AuI in P42/ncm / rev-vdW-DF2 / volume: 32 Å³/atom; vs experiment: volume = 32.48 Å³/atom (diffraction)
CaC2 in I4/mmm / DFT-PBE / volume: 16 Å³/atom; vs experiment: CaC2 (P-1): volume = 16.32 Å³/atom (diffraction)
cubic perovskite CsCaCl3 / DFT-r2SCAN / volume: 32 Å³/atom
Ni3Ti-type ZrPd3 / DFT-r2SCAN / volume: 16 Å³/atom; vs experiment: volume = 15.74 Å³/atom (diffraction)
RbSn2Br5 in I4/mcm / HSE06+D3 / volume: 31 Å³/atom
chrysoberyl (BeAl2O4) / HSEsol / volume: 8 Å³/atom; vs experiment: volume = 8.14 Å³/atom (diffraction)
KOH in P21/c / PBE+D3 / volume: 14 Å³/atom; vs experiment: volume = 14.04 Å³/atom (diffraction)
CsGdHgSe3 in Cmcm / DFT-PBE / volume: 33 Å³/atom; vs experiment: volume = 31.44 Å³/atom (153 K, diffraction)
γ-Ag2WO4 / revPBE / volume: 16 Å³/atom
Cs2AgVS4 in Fddd / r2SCAN+rVV10 / volume: 30 Å³/atom; vs experiment: volume = 30.87 Å³/atom (diffraction)
LiNO3 in R-3c / optB88-vdW / volume: 10 Å³/atom
tetragonal TlS in I4/mcm / r2SCAN0 / volume: 27 Å³/atom; vs experiment: volume = 25.76 Å³/atom (diffraction)